crystal; symmetry; system; theory; remark; result; experiment
Zr3NbFe4P4; Pm; -; DFT (r2SCAN); -; E_f -0.92 eV atom⁻¹; -
tetragonal ordered ZnS₀.₈Te₀.₂(1 0 0) slab; #82; 13.0 Å film; DFT-PBEsol; -; ionization potential 5.71 eV; -
Ni4Bi2Sb2As3P; P1; -; DFT (r2SCAN); -; "density of states within about 0.4 eV of the Fermi energy 0.383 states/eV per atom; energy relative to the composition-weighted average of Ni₂BiSbAs₂ and Ni₂BiSbP₂ in their P21 forms 0.024 meV/atom"; -
fluorite-type plutonium(II) hydride; -; neutral Va_Pu defect, 24-atom cell; DFT (r2SCAN); not the ground state; "density of states within about 0.4 eV of the Fermi energy 0.623 states/eV per atom; spin polarisation near the Fermi level 70.42 %; total spin moment ms of the cell 38.51 Bohr magnetons; largest local spin magnetic moment μ_spin 4.529 Bohr magnetons"; -
hexagonal CaCuIn(10-10) slab; #189; 12.7 Å film; hybrid DFT (HSE06); -; density of states within about 0.2 eV of the Fermi energy 0.482 states/eV per atom; -
W2MoSe2Te4; P3m1; -; hybrid DFT (HSE06); -; "calculated maximum gap around the Fermi energy 0.650 eV; calculated HOMO-LUMO gap 0.650 eV"; -
Ti2NSb; P63/mmc; -; r2SCAN+SOC; -; density of states within about 0.2 eV of the Fermi energy 0.484 states/eV per atom; -
orthorhombic SrGa₂Se₂Te₂; #66; Sb_Se defect, 1 in 8; r2SCAN+rVV10; -; "calculated maximum gap around the Fermi energy 0.652 eV; calculated HOMO-LUMO gap 0.652 eV"; -
tetragonal La₂ScTe₂S₂; #139; neutral Te_S defect, 35-atom cell, from the pure elements; PET-MAD-S 1.6 (machine-learned potential); -; E_form 2.51 eV; -
monoclinic As₂SSe₂; #12; -; r2SCAN+D3(BJ); -; "lattice parameter a 6.426 Å; length of lattice vector b 3.711 Å; c 9.473 Å; ρ 5.129 g/cm3; average nearest-neighbor distance 2.617 Å; mean separation ⟨d⟩ between arsenic and its 6 closest neighbors 2.646 Å"; -
rhombohedral MnHgSe₂(11-20) slab; #166; 8.4 Å film; hybrid DFT (HSE06); -; E_vac − EF 5.48 eV; -
orthorhombic Co₅NiCu₂; #25; -; HISS; -; "density of states within about 0.4 eV of the Fermi energy 0.274 states/eV per atom; spin polarisation near the Fermi level -25.81 %; largest local spin magnetic moment μ_spin 2.218 Bohr magnetons"; -
hexagonal ZrAu₂Al(10-10) slab; #194; 7.6 Å film; PET-OMat-S (machine-learned potential); -; surface formation energy 1.48 J/m^2; -
orthorhombic Mg₂Pt₅Au; #55; neutral Va_Pt defect (site 2 of 3), 32-atom cell; hybrid DFT (HSE06); -; density of states within about 0.4 eV of the Fermi energy 0.572 states/eV per atom; -
orthorhombic BaSi2; Pnma; Cs substituting for Ba (11-fold site), 6.25% Cs; DFT (r2SCAN); -; "calculated maximum gap around the Fermi energy 1.060 eV; calculated HOMO-LUMO gap 0.000 eV"; undoped BaSi2 (orthorhombic BaSi2 type, Pnma): band gap = 1.3 eV (300 K, indirect)
tetragonal ordered Cd₀.₂₅Zn₀.₇₅Se; #115; Sb_Se defect (next to 4 Zn), 1 in 16; hybrid DFT (HSE06); doubtful: differences from other cells or methods may come from unequal k-meshes, smearings or other settings; calculated maximum gap around the Fermi energy 0.926 eV; Cd0.25Zn0.75Se (alloy, F-43m): band gap = 2.46 eV (film, 15 K, photoluminescence)